First-principles data

According to DFT (PBEsol), HfZrO4 (space group R-3m) has an a of 3.566 Å, a c lattice constant of 34.95 Å, a ρ_calc of 8.638 g/cc and an average nearest-neighbor distance of 2.175 Å. At the DFT-LDA level, MnP-type NiSi (space group Pnma) (under biaxial strain of -1.6% in the (010) plane) (remark: doubtful) shows a strain energy of 3.711 meV/atom. At the DFT (PBE) level, a 2D form of InAgI2 (uniaxial strain εxx = +1.6%, x ∥ shortest lattice vector) shows an EA of 3.45 eV. At the Stillinger-Weber (force field) level, ZnCd3Te4 (space group P3m1) (remark: without LO-TO splitting) shows a highest phonon wavenumber at q = 0 (without LO–TO splitting) of 261 cm^-1. At the vdW-DF-cx level, Co2MoB4 (space group Immm) (under biaxial strain of +3% in the (010) plane) shows an average volume per atom of 8.5 Å3/atom. Experiment gives unstrained Co2MoB4 (Immm) a volume of 8.34 Å³/atom (diffraction). At the DFT (PBEsol) level, zinc blende ZnSe (space group F-43m) (uniaxially strained by +2% along [111], zero transverse strain) shows a strain energy of 2.956 meV/atom and a uniaxial tensile stress (negative in compression) of 2.274 GPa. According to DFT (PBEsol), TiRuS4 (space group Cmmm) (pressurized to 2.5 GPa) has an a of 7.779 Å, a unit cell dimension b of 7.829 Å, a c lattice constant of 3.463 Å, a ρ_calc of 4.364 g/cc, an average nearest-neighbor distance of 2.313 Å and a shortest center-to-vertex distance in the Ru coordination polyhedron of 2.291 Å. According to DFT (PBE), VTaO5 (space group Pmn2_1) (under biaxial strain of +3% in the (100) plane) has an average volume per atom of 13.8 Å3/atom. In the lab, unstrained VTaO5 (Pnma) shows a volume of 16.19 Å³/atom (diffraction). At the PBE0 level, VBrCl (space group Cm) shows a net spin moment of 0.00 μ_B/atom. According to DFT-LDA, SbTe (space group Fm-3m) (initial space group R-3m) has a bulk modulus B0 of 59 GPa. At the SCAN level, AlScYN3 (space group Imm2) (remark: doubtful) shows a me* of 0.33 m_0. At the DFT (PBEsol) level, AgCrSe2 (space group R3m) (no spin) shows an E − E(FM start) of 715.9 meV per Cr atom. At the DFT (r2SCAN) level, TaNb2N3 (space group P21/m) shows an a of 5.486 Å, a unit cell dimension b of 3.070 Å, a c lattice constant of 7.655 Å, a ρ_calc of 10.54 g/cc, an average nearest-neighbor distance of 2.187 Å and a lattice angle β of the conventional cell of 92.33 °. At the DFT (PBE) level, Pd6TiGe3Si3 (space group P3m1) (in the TiCo6Ge3Si3 lattice) shows a N(E) within ~0.4 eV of EF of 0.430 states/eV per atom, a spin polarisation of the electronic states near the Fermi level of 0.07 % and a maximum local spin moment of 0.272 μ_B. According to PBE+rVV10L, NbVO4 (space group I-4m2) (FM state) (remark: doubtful: it includes the strain energy of another functional's geometry) has a formation energy of -2.54 eV/atom. At the PET-OMAD-S (machine-learned potential) level, beta-Ge3N4 (space group P6_3/m) (+2.25% [1-100] uniaxial strain) shows an average volume per atom of 12.5 Å3/atom. According to WC, 3R-GaCuO2 has a formation energy of -1.38 eV/atom. At the rev-vdW-DF2 level, GaBN2 (space group P-6m2) shows an average volume per atom of 12.7 Å3/atom. At the hybrid DFT (HSE06) level, V2O5 (space group P-1) shows a calculated minimum direct band gap of 3.294 eV. Measurements on V2O5 (Pmmn) find a smallest direct gap of 2.3 eV (powder, diffuse reflectance). According to GW (G0W0@PBE), CuAu-ordered Ga2AsP has a calculated minimum direct band gap of 1.929 eV. Experimentally, GaP0.5As0.5 (alloy, F-43m) has a smallest direct gap of 2.04 eV (polycrystal, 1e+17 carriers per cm³, 300 K, electroreflectance). At the DFT (r2SCAN) level, LuPb2AsO6 (space group P4/mmm) shows an a of 4.158 Å, a c lattice constant of 7.814 Å, a ρ_calc of 9.344 g/cc and an average nearest-neighbor distance of 2.117 Å. According to DFT (r2SCAN), NbTaO5 (space group Pm) (ε_biax = +2% in the (001) plane, all other strains zero) (remark: doubtful) has a reciprocal of the direction-averaged inverse hole effective mass of 2.217 m_0. According to DFT (PBEsol), AgAu3 (space group Pm-3m) (in the Au3Zn lattice) has a bulk modulus B0 of 197 GPa. At the DFT (PBE) level, TaWO4 (space group Cmmm) (remark: doubtful: it includes the strain energy of another functional's geometry) shows a formation energy of -2.29 eV/atom. According to DFT (PBEsol), MoW3Se12 (space group P4) has a reciprocal of the direction-averaged inverse hole effective mass of 0.603 m_0. According to DFT (PBE), Ca2SbPO6 (space group Fm-3m) (pressurized to 12 GPa) (remark: without LO-TO splitting) has a highest phonon wavenumber at q = 0 (without LO–TO splitting) of 843 cm^-1. At the PET-MAD-S 1.6 (machine-learned potential) level, Cu5S4Te (space group Cm) (remark: without LO-TO splitting) shows a highest phonon wavenumber at q = 0 (without LO–TO splitting) of 346 cm^-1. At the DFT-LDA level, Ge2BiSb3S8 (space group Cm) (remark: doubtful: it relaxed to a cell whose proportions differ from the given one's by over 8%) shows an average volume per atom of 21.3 Å3/atom. According to AM05, Li3AgH8N4 (space group I-4) (under biaxial strain of +3% in the (001) plane) has an average volume per atom of 9.0 Å3/atom. At the DFT (r2SCAN) level, Ta2V3Si (space group P63/mmc) (+3% biaxial strain in the (0001) plane) shows a relative change in the (0001) interplanar spacing of -2.680 %. At the DFT (r2SCAN) level, B2 NiAl (space group Pm-3m) (+1.5% biaxial strain in the (001) plane) (remark: doubtful) shows a strain energy of 2.286 meV/atom. At the GFN1-xTB (tight binding) level, AlGa4P4As (space group Imm2) shows an average volume per atom of 22.4 Å3/atom.